Simulation summary

Task: estimate the DFT (LDA) result for rock-salt InN (biaxially strained by -0.75% in the (001) plane).
Answer: average volume per atom 12 Å^3/atom
Experimentally, unstrained InN (P63mc) has a volume of 15.39 Å³/atom (diffraction).

Q: What does SevenNet-l3i5 (machine-learned potential) give for MnCoPt₃Ni₃ [#115]?
A: The bulk modulus is 212 GPa.

Q: What does SevenNet-0+D3(BJ) (machine-learned potential) give for ordered Ga₀.₂₅Al₀.₇₅N [#12] (biaxially strained by +1% in the (001) plane)?
A: The average volume per atom is 10 Å^3/atom.

Task: estimate the r²SCAN+rVV10 result for H₄MnO₂Br₂ [#12] (+3% uniaxial deformation along [010], cell otherwise fixed) (remark: not the ground state; doubtful).
Answer: conduction-band effective mass 1.90 m_e

Q: What does Stillinger-Weber (force field) give for zinc-blende HgSe (biaxially strained by +4.5% in the (001) plane)?
A: The minimum optical phonon frequency ω_min at the Γ point (imaginary modes negative) is 205.7 1/cm.

Task: estimate the MACE-MPA-0 (machine-learned potential) result for Ca₃ZnO₄ [#221].
Answer: bulk modulus 111 GPa

Q: What does DFT-PBE give for SnTi₅N₈ [#166]?
A: The average volume per atom is 11 Å^3/atom.

Task: estimate the DFT-PBE result for Si₇C₃ [#160] (biaxially strained by -1.5% in the (0001) plane).
Answer: theoretical band gap Eg 0.0 eV

Task: estimate the DFT-PBEsol result for ordered Sn₀.₅Ge₀.₅Se [#166] (biaxially strained by -0.5% in the (0001) plane).
Answer: cell length a 4.037 Å, cell parameter along the c axis 20.08 Å, density 6.138 g/cm^3, mean nearest-neighbour (NN) spacing 2.835 Å, minimum first-shell coordination distance d_min of Sn 2.944 Å and longest Sn bond length in the first coordination shell 2.944 Å

Task: estimate the DFT (LDA) result for ZrSi₂C₂Sn [#156] (cell parameters taken from GeSi₂C₂Sn).
Answer: theoretical band gap Eg 0.0 eV

Q: What does HSE06+D3(BJ) give for TiSiC2 [R3m] (+1.6% uniaxial strain along [0001])?
A: The theoretical band gap Eg is 2.0 eV.

Task: estimate the DFT-PBE result for PbCdTe2 [C2/m] (-0.5% biaxial strain in the (001) plane).
Answer: cell length a 14.73 Å, unit cell dimension b 4.463 Å, cell parameter along the c axis 7.775 Å, density 7.574 g/cm^3, mean nearest-neighbour (NN) spacing 3.111 Å and minimum first-shell coordination distance d_min of Cd 3.056 Å

Task: estimate the PBE0@PBE result for demicheleite-(Cl) (BiSCl) [Pnma] (+3% biaxial strain in the (001) plane, other dimensions held).
Answer: theoretical band gap Eg 3.1 eV
Experiment gives unstrained BiSCl (SbSI type, Pnma) a band gap of 1.89 eV.

Task: estimate the PBE+D3(BJ) result for 3R-MoS₂ (under +1.5% shear between [0001] and [112̄0]).
Answer: theoretical band gap Eg 0.8 eV

Task: estimate the AM05 result for zinc-blende HgTe.
Answer: bulk modulus 39 GPa
As measured, HgTe (F-43m) has a bulk modulus of 43 GPa (zincblende).

Q: What does rev-vdW-DF2 give for MgSnO₂ [#38]?
A: The formation energy from the elements is -1.9 eV/atom.

Q: What does PET-OMat-S (machine-learned potential) give for W₂TeO₉ [#65] (ε_[001] = -1.2%, uniaxial)?
A: The E(ε) − E(0) is 3.787 meV per atom and the uniaxial normal stress (compression negative) is -6.705 GPa.

Q: What does DFT-PBE give for SnGe₃Si₂N₈ [#6] (+1.5% uniaxial deformation along [100], cell otherwise fixed)?
A: The conduction-band effective mass is 0.28 m_e.

Task: estimate the AM05 result for TiTa₂ [#227] (cell parameters taken from HfTa₂).
Answer: magnetic moment per atom 0.3 Bohr magnetons per atom

Q: What does DFT-r2SCAN give for ThHg2 [P63/mmc] (-3.6% biaxial strain in the (10-10) plane, other dimensions held)?
A: The DOS within ~0.2 eV of EF is 0.355 states/eV per atom, the E(ε) − E(0) is 44.13 meV per atom and the mean biaxial stress (tension positive) is -8.209 GPa.

Task: estimate the GW (G0W0@PBE) result for antifluorite Rb₂Se [#225] (at a pressure of 4 GPa).
Answer: theoretical minimum direct energy gap 4.212 eV

Task: estimate the DFT-PBE result for Ga₂AlP₃ [#119] (-2.4% (001) biaxial strain, out-of-plane dimension fixed).
Answer: minimum optical phonon frequency ω_min at the Γ point (imaginary modes negative) 93.96 1/cm

Task: estimate the RPBE result for RbLaHf₂O₆ [#123].
Answer: formation energy from the elements -3.3 eV/atom

Task: estimate the DFT-PBE result for MoP₂ [#12].
Answer: minimum first-shell coordination distance d_min of Mo 2.479 Å and longest Mo bond length in the first coordination shell 3.167 Å